DFT results

formula, space group, system, theory, remark, mean atomic volume [Å³/atom], measured
trigonal WNbS₃Te, P3m1, (0001) in-plane biaxial strain of +1.5%, PBE+D3(BJ), -, 19.5, -
rhombohedral Sn₃PO₄F₃, R3, -, LDA, -, 15.9, volume 17.34 Å³/atom (diffraction)
trigonal Zn₂Ca₂S₃Se, P3m1, -, LDA, -, 24.1, -
alpha-SnCsI₃, Pm3̄m, -1.2% [111] uniaxial strain, PBEsol, -, 46.6, "unstrained SnCsI3 (Pnma): volume 43.59 Å³/atom (300 K, diffraction)"
4H-BaMnO3, P63/mmc, -3% biaxial strain in the (11-20) plane, PET-OMat-S (machine-learned potential), not the ground state, 12.8, unstrained BaMnO3 (R-3m): volume 12.93 Å³/atom (diffraction)
cubic InTe, Fm3̄m, -, rVV10, -, 31.6, volume 29.22 Å³/atom (diffraction)
trigonal SnHfS₂Se₂, P3m1, pressure: 2 GPa, MACE-MPA-0+D3(BJ) (machine-learned potential), -, 22.2, -
trigonal Al₃Cu, P3̄m1, -, PBEsol, -, 14.8, -
rhombohedral AlGa₅N₆, R3, +0.5% [0001] uniaxial strain, PET-OMat-S (machine-learned potential), -, 11.6, -
orthorhombic RuSc₃C₄, Immm, -, r2SCAN, -, 11.5, "volume 11.51 Å³/atom (293 K, diffraction)"
cubic LaB₆, Pm3̄m, pressure: 10 GPa, PBE, -, 9.7, LaB6 (Pm-3m) at ambient pressure: volume 10.26 Å³/atom (diffraction)
kesterite-type SnZnCu₂Se₄, -, (001) in-plane biaxial strain of -0.75%, PBEsol, -, 22.5, unstrained SnZnCu2Se4 (I-42m): volume 22.93 Å³/atom (diffraction)